At the r²SCAN+D3(BJ) level, the point defect Al_{In} in InGa3Se4 (P3m1, trigonal) (sublattice concentration 1/4) shows a lattice constant a of 3.802 Å and a mean distance from the doped site to its 4 nearest neighbours of 2.435 Å. According to GGA-PBEsol, an atomically thin sheet of LuLaTe6 (+2.4% in-plane biaxial strain) has a lattice constant a of 4.410 Å and a height between the outermost atoms of 8.997 Å. According to GGA-PBE, BaNi2P2 (I4/mmm, tetragonal) has a lattice constant a of 3.954 Å, a lattice constant c of 11.96 Å, a density of 5.623 g/cm³, a mean distance to the nearest neighbour of 2.480 Å and a shortest distance between two atoms of 2.254 Å. Experimentally, it has a = 3.947, c = 11.82 Å. According to r²SCAN, the point defect In_{Hf} in HfZr2TiO8 (I-4, tetragonal) (sublattice concentration 1/4) has a lattice constant a of 5.043 Å, a lattice constant c of 10.47 Å, a mean distance from the doped site to its 4 nearest neighbours of 2.097 Å and a change in volume per atom of 0.679 %. At the LDA level, Ge5STe4 (Cm, monoclinic) shows a lattice constant a of 7.205 Å, a lattice constant b of 4.057 Å, a lattice constant c of 16.57 Å, a density of 6.262 g/cm³, a mean distance to the nearest neighbour of 2.703 Å and a β of the conventional cell of 97.50 °. At the r²SCAN level, Al substituting for Si (next to 4 Ge) in Ge3Si2C (P3m1) (1 in 8) shows a lattice constant a of 3.667 Å, a lattice constant c of 9.303 Å, a mean distance from the doped site to its 4 nearest neighbours of 2.369 Å and a change in volume per atom of 0.264 %. According to LDA, TaNbN2 (Imm2, orthorhombic) has a lattice constant a of 2.913 Å, a lattice constant b of 5.693 Å and a lattice constant c of 5.046 Å. At the r²SCAN level, B substituting for C in Li2CSe3 (P63/mcm) (16.7% B) shows a lattice constant a of 6.163 Å, a lattice constant c of 6.924 Å, a mean distance from the doped site to its 3 nearest neighbours of 1.952 Å and a change in volume per atom of 0.710 %. At the GGA-PBEsol level, Al3PAs2 (Cc, monoclinic) shows a lattice constant a of 6.869 Å, a lattice constant b of 11.90 Å and a lattice constant c of 6.868 Å. At the GGA-PBEsol level, the point defect C_{N} in Ga2NP (P3m1, trigonal) (11.1% C-doped) shows a lattice constant a of 3.479 Å, a lattice constant c of 5.896 Å, a mean distance from the doped site to its 4 nearest neighbours of 2.021 Å and a change in volume per atom of -0.405 %. At the GGA-PBE level, the point defect Cl_{O} (site 2 of 3) in Nb2O5 (Pbam, orthorhombic) (sublattice concentration 1/20) shows a lattice constant a of 5.762 Å, a lattice constant b of 12.52 Å, a lattice constant c of 3.599 Å, a mean distance from the doped site to its nearest neighbour of 2.328 Å and a change in volume per atom of 3.668 %. According to r²SCAN, the point defect Hf_{Zr} in ZrCuSi2 (P4/nmm, tetragonal) (12.5% Hf-doped) has a lattice constant a of 3.688 Å, a lattice constant c of 9.071 Å, a mean distance from the doped site to its 12 nearest neighbours of 2.858 Å and a change in volume per atom of -0.336 %. According to rev-vdW-DF2, SbBN2 (P-3m1) has a lattice constant a of 2.861 Å and a lattice constant c of 15.84 Å. At the GGA-PBEsol level, delta-Ni3Sb shows a lattice constant a of 4.223 Å, a lattice constant b of 5.254 Å, a lattice constant c of 4.476 Å, a density of 9.961 g/cm³, a mean distance to the nearest neighbour of 2.550 Å and a shortest distance between two atoms of 2.543 Å. As measured, it has a = 4.301, b = 5.35, c = 4.526 Å (diffraction, on the paper's own axes). At the r²SCAN+D3(BJ) level, Sb substituting for Mg (site 1 of 2) in Mg3H4O5 (P-3m1) (1 in 12) shows a lattice constant a of 3.134 Å, a lattice constant c of 12.03 Å and a change in volume per atom of 6.572 %. At the GGA-PBEsol level, SnGe2 (C2/m, monoclinic) shows a lattice constant a of 13.95 Å, a lattice constant b of 4.218 Å, a lattice constant c of 5.983 Å, a density of 5.504 g/cm³, a mean distance to the nearest neighbour of 2.519 Å and a β of the conventional cell of 115.1 °. At the GGA-PBEsol level, the point defect Pb_{Ga} (site 2 of 3) in Ga3Al5N8 (P3m1, trigonal) (11.1% Pb-doped) shows a lattice constant a of 3.160 Å, a lattice constant c of 20.47 Å, a mean distance from the doped site to its 4 nearest neighbours of 2.246 Å and a change in volume per atom of 2.420 %. According to r²SCAN+D3(BJ), the point defect As_{Se} (site 1 of 3) in In3GaTeSe3 (P3m1, trigonal) (sublattice concentration 1/12) has a lattice constant a of 4.034 Å, a lattice constant c of 16.85 Å, a mean distance from the doped site to its 3 nearest neighbours of 2.473 Å and a change in volume per atom of -0.988 %. According to GGA-PBE, the point defect Mg_{In} in InAl2GaO6 (R3, rhombohedral) (sublattice concentration 1/4) has a lattice constant a of 5.043 Å, a lattice constant c of 13.48 Å, a mean distance from the doped site to its 6 nearest neighbours of 2.129 Å and a change in volume per atom of -1.101 %. According to GGA-PBE, O substituting for N (site 3 of 4) in Sc5Al2N7 (R-3m) (4.76% O) has a lattice constant a of 3.112 Å, a lattice constant c of 53.18 Å, a mean distance from the doped site to its 6 nearest neighbours of 2.248 Å and a change in volume per atom of -0.105 %. At the PBE+D3(BJ) level, the point defect In_{Hf} in HfSe2 (P-3m1, trigonal) (biaxial ε∥ = -1.5% on (0001), doping level 1/9) shows a lattice constant a of 3.660 Å, a lattice constant c of 6.135 Å, a mean distance from the doped site to its 6 nearest neighbours of 2.746 Å and a change in volume per atom of 0.348 %. According to GGA-PBE, MoRu2Co (P4/mmm, tetragonal) has a lattice constant a of 3.785 Å and a lattice constant c of 3.741 Å. At the GGA-PBE level, InGa2PAs2 (P3m1, trigonal) shows a lattice constant a of 4.108 Å and a lattice constant c of 10.12 Å. According to r²SCAN, the point defect B_{C} (site 1 of 5) in SiC (P3m1, trigonal) (sublattice concentration 1/20) has a lattice constant a of 3.084 Å, a lattice constant c of 12.68 Å, a mean distance from the doped site to its 4 nearest neighbours of 1.947 Å and a change in volume per atom of 1.152 %.